HSE06+D3 run on C7H5NO5 (P-1) finished: calculated band gap = 3.61 eV
HISS run on delafossite copper indium oxide (R3̄m) finished: calculated band gap = 2.68 eV
r²SCAN run on trigonal TiTaNbN₃ (P3m1), P = 9 GPa finished: calculated band gap = 0.00 eV
r²SCAN+rVV10 run on triclinic C₂₀H₁₀N₄O₂ (P1̄) finished: calculated band gap = 1.32 eV
vdW-DF2 run on orthorhombic CsLaCdSe₃ (Cmcm), cell parameters taken from CsLaCdTe₃ finished: calculated band gap = 1.74 eV
HISS run on orthorhombic TiNi₃Au₂ (Cmmm) finished: calculated band gap = 0.00 eV
r²SCAN run on trigonal Nb₅WC₃N₃ (P3m1), under biaxial strain of -0.75% in the (101̄0) plane finished: calculated band gap = 0.00 eV
PBE0 run on orthorhombic LaTaN₂O (Fmmm) finished: calculated band gap = 2.32 eV; vs measured: LaTaN2O (alloy, C2/m): band gap = 1.9 eV (optical measurement)
PBEsol run on Cu2InSn (Cmmm) finished: calculated band gap = 0.00 eV
HSE06 run on CuGaSi2O6 (R3), +1% biaxial strain in the (0001) plane finished: calculated band gap = 2.31 eV
sX-LDA run on monoclinic Ba₂Ag₂Te₂Se (C2/m) finished: calculated band gap = 1.70 eV
BLYP run on tetragonal La₂RhPt₃Sn₄ (P4̄m2) finished: calculated band gap = 0.00 eV
HSE06 run on tetragonal VTl₂F₄ (I4/mmm), under biaxial strain of -3% in the (110) plane finished: calculated band gap = 1.29 eV
r²SCAN-L run on monoclinic SrCd₂YTe₄ (P2/m) finished: calculated band gap = 0.00 eV
HSE06 run on rhombohedral BaBi₂Sc₂S₇ (R32) finished: calculated band gap = 3.49 eV
PBE0 run on MgZn3Cd6S2Te8 (P1) finished: calculated band gap = 2.16 eV